r2SCAN+rVV10 gives C1 F1 I3 (space group #62) (at a pressure of 6 GPa) (remark: doubtful) an electron effective mass m* of 1.08 m_e.

HSE06 predicts that Au2 Cd1 Si1 Te4 (space group #121) has a volume of 31 Å³/atom.

PET-OMat-S (machine-learned potential) predicts that Al6 Co1 Cu2 Ru1 (space group #156) has a volume of 15 Å³/atom.

vdW-DF-cx predicts that L12 Ag3In ([110] axis strained uniaxially by +1.2%) has a volume of 18 Å³/atom. When unstrained Ag3In (Pm-3m) is measured, the volume is 17.79 Å³/atom (diffraction).